FeSn2 (I4/mcm): calculated and measured properties

### Lattice constant c
| source | value | notes |
|---|---|---|
| GGA-PBEsol | 5.253 Å | calculated |
| lab | 5.323 Å | CuAl2 type |
| lab | 5.311 Å | CuAl2 type |
| lab | 5.325 Å | C16 |

### Lattice constant a
| source | value | notes |
|---|---|---|
| GGA-PBEsol | 6.434 Å | calculated |
| lab | 6.53 Å | tI12 |
| lab | 6.5 Å | CuAl2 type, X-ray diffraction |

### Volume
| source | value | notes |
|---|---|---|
| PET-OMat-S (machine-learned potential) | 19.2 Å³/atom | calculated |
| GGA-PBEsol | 18.12 Å³/atom | calculated |
| GGA-PBE | 19.15 Å³/atom | calculated |
| WC | 18.2 Å³/atom | calculated |
| BEEF-vdW | 19.63 Å³/atom | calculated |
| r²SCAN | 19.22 Å³/atom | calculated |
| lab | 18.97 Å³/atom | diffraction |
| lab | 18.92 Å³/atom | 295 K, diffraction |